According to MACE-MPA-0+D3(BJ) (machine-learned potential), Zr₂S₃Se (space group P3̄m1) has a bulk modulus of 40 GPa.
At the r2SCAN meta-GGA level, BaSr₃Au₄Sb₄ (space group C2/m) shows a formation energy of -1.03 eV/atom.
According to rev-vdW-DF2, LaRuSn (space group P4/nmm) has a formation energy of -0.40 eV/atom.
When CaWO4 (I41/a) is measured, the electronic permittivity is 3.4 (in the basal plane), the refractive index is 1.92 (scheelite, at 589 nm, mean index) and the size of the birefringence is 0.016 (scheelite, single crystal, at 589 nm). According to r²SCAN+D3(BJ), CaWO₄ (space group I4₁/a) has a mean electronic relative permittivity of 3.605, a long-wavelength refractive index (mean over directions) of 1.899 and a birefringence (extraordinary less ordinary index) of 0.012.
Experimentally, unstrained BiO2 (C2/c) has an optical gap of 2.0 eV (at an unstated temperature). According to DD-RSH-CAM, BiO₂ (space group C2/c) (-1.6% uniaxial strain along [100]) has a computed band gap of 2.90 eV.
At the MS1 level, Cs2PdH6 (space group Fm-3m) shows a mean electron effective mass of 0.98 m_e.
At the r2SCAN meta-GGA level, La₂Hf₂O₇ (space group C2/m) shows a formation energy of -3.78 eV/atom.
According to DFT (PBEsol), CaFeS₂O₈ (space group C2/m) has an elastic Debye temperature of 456.0 K.
According to HSE06 hybrid DFT, Y₃CdAl₃Ge₂ (space group P6̄2m) has a computed band gap of 0.00 eV.
According to SevenNet-l3i5 (machine-learned potential), In₂GaAl₂P₅ (space group I4̄m2) has a formation energy of -0.42 eV/atom.
At the MACE-MPA-0 (machine-learned potential) level, Al₃BP₃As (space group Pmm2) (-1.5% biaxial strain in the (001) plane) shows a volume of 18.6 Å³/atom.
According to HSE06 hybrid DFT, LuCuO₂ (space group R3̄m) has a lattice constant a of 3.445 Å, a lattice constant c of 17.13 Å, a density of 7.652 g/cm³, a mean distance to the nearest neighbour of 1.928 Å, a shortest distance from Cu to its first shell of neighbours of 1.824 Å and a longest distance from Cu to its first shell of neighbours of 1.824 Å.